First-principles data

Ti6BSi2 (space group P-62m), neutral B-on-Si antisite, 27-atom cell by PBE => average outward displacement of the defect's nearest neighbors -0.083 Å, maximum host-atom displacement 0.091 Å
Ni2InSb(010) (space group Pmn21), 12.2 Å thick film by PET-OMat-S (machine-learned potential) => surface energy per unit area 1.0 J m-2
FeSi-type CrSi(001), 6.8 Å thick film by r2SCAN (remark: doubtful: it includes the strain energy of another functional's geometry) => surface energy per unit area 2.2 J m-2
Au6Ag (space group C2/m) by EAM (force field) => K0 159 GPa
Ta6HgSn (space group Pm-3) by SevenNet-l3i5 (machine-learned potential) => formation energy 0.1 eV per atom
InCr3O4Cl4 (space group Pmm2), sheet, 1 layer by r2SCANh => magnetic moment per atom 0.8 μB/atom
beta-Si3N4 by PBE+D3(BJ) => calculated bandgap energy 4.2 eV; vs observed: Si3N4 (γ, spinel, Fd-3m): band gap 5.05 eV
RuCoNi(100) (space group P21/m), 8.7 Å thick film by PBEsol => surface energy per unit area 3.1 J m-2
TiP(11-20) (space group P63/mmc), 8.6 Å thick film by PET-MAD-S 1.6 (machine-learned potential) => surface energy per unit area 1.8 J m-2
In2SbBi (space group R3m), (11-20) surface, 4.8 Å film by PW91 => ionization potential 4.5 eV
GaAl2N3 (space group P-3m1), neutral Al-on-N antisite (next to 6 Al), simulation box of 24 atoms by HSE06 (remark: doubtful) => calculated widest band gap in the vicinity of the Fermi level 0.774 eV, net spin magnetic moment per cell 0.466 μ_B, largest local magnetic moment (spin contribution) 0.090 μ_B; vs observed: GaAl2N3 (alloy, P63mc): band gap 4.87 eV (film, optical transmittance and reflectance)
Ta2O5(010) (space group Pmmn), 6.6 Å thick film by PBEsol => ionization potential 5.7 eV